{"formula": "4H-zinc sulphide", "sg": "P6_3mc, No. 186", "case": "point defect Br_S (site 1 of 2), 1-in-16 replacement", "xc": "DFT-r2SCAN", "calculated largest energy gap near the Fermi level [eV]": 2.551, "calculated energy separation between the highest filled and lowest empty states [eV]": 0.000, "observed": "undoped ZnS (4H, P63mc): band gap = 3.85 eV"}
{"formula": "MgCdS2", "sg": "R3m", "case": "neutral Mg interstitial, 32-atom cell", "xc": "MS-PBEl", "calculated largest energy gap near the Fermi level [eV]": 1.309, "calculated energy separation between the highest filled and lowest empty states [eV]": 0.503}
{"formula": "delafossite silver aluminum oxide", "sg": "R-3m, No. 166", "xc": "DFT-HSE06", "calculated largest energy gap near the Fermi level [eV]": 2.841, "calculated energy separation between the highest filled and lowest empty states [eV]": 2.841, "observed": "optical gap = 3.6 eV (powder, diffuse reflectance)"}
{"formula": "MgV2O2F6", "sg": "C2", "case": "neutral O interstitial, 33-atom cell", "xc": "PBE0", "remark": "doubtful", "calculated largest energy gap near the Fermi level [eV]": 3.824}
{"formula": "GaAl3B2As6", "sg": "P3m1, No. 156", "case": "point defect C_As (site 6 of 6), 1-in-18 replacement", "xc": "r²SCAN+D3(BJ)", "calculated largest energy gap near the Fermi level [eV]": 0.684, "calculated energy separation between the highest filled and lowest empty states [eV]": 0.000}
{"formula": "Pb5SnSe6", "sg": "P-3m1, No. 164", "case": "point defect v_Se^0 (site 2 of 3), supercell of 36 atoms", "xc": "DFT-r2SCAN", "remark": "doubtful", "calculated largest energy gap near the Fermi level [eV]": 0.272}
{"formula": "Ca4LaB3O10", "sg": "Cm", "xc": "r²SCAN+SOC", "calculated largest energy gap near the Fermi level [eV]": 4.953, "calculated energy separation between the highest filled and lowest empty states [eV]": 4.953}
{"formula": "InAl4N5", "sg": "Imm2", "case": "neutral In vacancy, 50-atom cell", "xc": "DFT-HSE06", "calculated largest energy gap near the Fermi level [eV]": 1.532, "calculated energy separation between the highest filled and lowest empty states [eV]": 1.396, "cell spin magnetic moment [μB]": 3, "largest single-site spin moment (m_max) [μB]": 0.640, "observed": "Al0.8In0.2N (alloy, P63mc): band gap = 4.44 eV (film, in the basal plane, 300 K, spectroscopic ellipsometry)"}
{"formula": "zinc tin antimonide", "sg": "I-42d, No. 122", "xc": "HSE12", "calculated largest energy gap near the Fermi level [eV]": 0.903, "calculated energy separation between the highest filled and lowest empty states [eV]": 0.903, "observed": "band gap = 0.4 eV (chalcopyrite)"}
{"formula": "NaC2O2", "sg": "P2_1/c, No. 14", "case": "point defect N_O (4-fold site), 6.25% N-doped", "xc": "r²SCANh", "calculated largest energy gap near the Fermi level [eV]": 2.102, "calculated energy separation between the highest filled and lowest empty states [eV]": 2.102, "cell spin magnetic moment [μB]": 1, "largest single-site spin moment (m_max) [μB]": 0.334}
{"formula": "Hf3TiS4Se4", "case": "point defect Te_S (site 4 of 4) in a sheet, 1-in-12 replacement", "xc": "DFT-PBEsol", "calculated largest energy gap near the Fermi level [eV]": 0.209, "calculated energy separation between the highest filled and lowest empty states [eV]": 0.209}
{"formula": "wurtz-kesterite Li2ZnSnS4", "xc": "HISS", "calculated largest energy gap near the Fermi level [eV]": 4.045, "calculated energy separation between the highest filled and lowest empty states [eV]": 4.045, "observed": "band gap = 2.87 eV (powder, diffuse reflectance)"}
{"formula": "Ga3AlSe3S", "sg": "P3m1, No. 156", "case": "point defect Cl_Se (site 6 of 6), 1-in-18 replacement", "xc": "HSE06+D3(BJ)", "remark": "doubtful: the cells may be in different spin or electronic states, so their differences needn't come from the stated change", "calculated largest energy gap near the Fermi level [eV]": 1.068}
{"formula": "Al4P3As", "sg": "Pmm2, No. 25", "case": "point defect Ga_Al (next to 4 P), 1-in-16 replacement", "xc": "DFT-HSE06", "calculated largest energy gap near the Fermi level [eV]": 2.056, "calculated energy separation between the highest filled and lowest empty states [eV]": 2.056}
{"formula": "MnBi2S4", "sg": "P-1", "xc": "Hartree-Fock", "remark": "not the ground state", "calculated largest energy gap near the Fermi level [eV]": 7.541, "calculated energy separation between the highest filled and lowest empty states [eV]": 7.541}
{"formula": "Cs2PbTe2", "sg": "C2/c, No. 15", "case": "point defect I_Te, 1-in-12 replacement", "xc": "HISS", "calculated largest energy gap near the Fermi level [eV]": 0.940, "calculated energy separation between the highest filled and lowest empty states [eV]": 0.940, "cell spin magnetic moment [μB]": 1, "largest single-site spin moment (m_max) [μB]": 0.274}
{"formula": "monoclinic ZrO2", "sg": "P21/c", "case": "Ru substituting for Zr, 1 in 8", "xc": "DFT-HSE06", "calculated largest energy gap near the Fermi level [eV]": 2.143, "calculated energy separation between the highest filled and lowest empty states [eV]": 2.143, "cell spin magnetic moment [μB]": 2, "largest single-site spin moment (m_max) [μB]": 1.283, "observed": "undoped ZrO2 (monoclinic, P21/c): band gap = 5.83 eV (direct)"}
{"formula": "NaLa2C3O9F", "sg": "P-6m2, No. 187", "case": "point defect Ge_C (site 1 of 2), 1-in-9 replacement", "xc": "WC", "calculated largest energy gap near the Fermi level [eV]": 3.437, "calculated energy separation between the highest filled and lowest empty states [eV]": 3.437}
{"formula": "Ga8P7As", "sg": "P3m1, No. 156", "case": "point defect Zn_Ga (site 6 of 8), 1-in-24 replacement", "xc": "DFT-HSE06", "calculated largest energy gap near the Fermi level [eV]": 1.710, "calculated energy separation between the highest filled and lowest empty states [eV]": 0.000}
{"formula": "hexagonal zinc metatitanate", "case": "point defect Hf_Zn, 12.5% Hf-doped", "xc": "DFT-PBEsol", "calculated largest energy gap near the Fermi level [eV]": 2.951, "calculated energy separation between the highest filled and lowest empty states [eV]": 0.000, "observed": "undoped ZnTiO3 (R-3): band gap = 3.1 eV"}
{"formula": "K2ThSnSe4", "sg": "P2/m, No. 10", "case": "point defect H_i^0, supercell of 32 atoms", "xc": "DFT-HSE06", "calculated largest energy gap near the Fermi level [eV]": 1.835, "calculated energy separation between the highest filled and lowest empty states [eV]": 0.000, "largest single-site spin moment (m_max) [μB]": 0.083}
{"formula": "barium azide", "sg": "P2_1/m, No. 11", "case": "point defect Ge_N (site 5 of 6), 1-in-48 replacement", "xc": "DFT-PBEsol", "remark": "doubtful", "calculated largest energy gap near the Fermi level [eV]": 2.659}
{"formula": "SnGe2N4", "sg": "I-42d, No. 122", "xc": "DD-PBE0", "calculated largest energy gap near the Fermi level [eV]": 2.552, "calculated energy separation between the highest filled and lowest empty states [eV]": 2.552}
{"formula": "ilmenite-type nickel(II) titanate", "xc": "DD-RSH-CAM", "remark": "not the ground state", "calculated largest energy gap near the Fermi level [eV]": 5.182, "calculated energy separation between the highest filled and lowest empty states [eV]": 5.182, "largest single-site spin moment (m_max) [μB]": 1.811, "observed": "ordered moment = 2.25 μB (powder, for Ni, neutron diffraction)"}